Task: estimate the GW (G0W0@r²SCAN) result for RbTlCu₂I₄ (No. 23).
Answer: calculated band gap Eg 3.82 eV

Task: estimate the HSE06 result for TaZn5 (P-62m).
Answer: calculated band gap Eg 0.00 eV

Q: What does rev-vdW-DF2 give for HfZrTiS6 (Cm) (-2.4% uniaxial strain along [010])?
A: The calculated band gap Eg is 0.34 eV.

Task: estimate the GW (G0W0@PBEsol) result for SbF₃ (antimony trifluoride) (No. 40) (at 2 GPa) (remark: doubtful: the step to a band edge, which was taken from another method's bands, may not hold here).
Answer: calculated band gap Eg 6.74 eV
In the lab, SbF3 (Ama2) at ambient pressure shows an optical gap of 4.3 eV (UV-vis-NIR absorption edge).

Task: estimate the HSEsol result for La3Y3Hg3Mg2Al (Imm2).
Answer: calculated band gap Eg 0.00 eV

Q: What does RS-DDH give for orthorhombic tridymite (SiO2) (C2221) (at 3 GPa)?
A: The calculated band gap Eg is 10.24 eV.
In the lab, SiO2 (phase not stated) at ambient pressure shows a band gap of 9.0 eV (300 K).

Q: What does MVS give for Nb₂MoPt (No. 225)?
A: The calculated band gap Eg is 0.00 eV.

Q: What does HSEsol give for In₂GaAs₃ (No. 119)?
A: The calculated band gap Eg is 0.41 eV.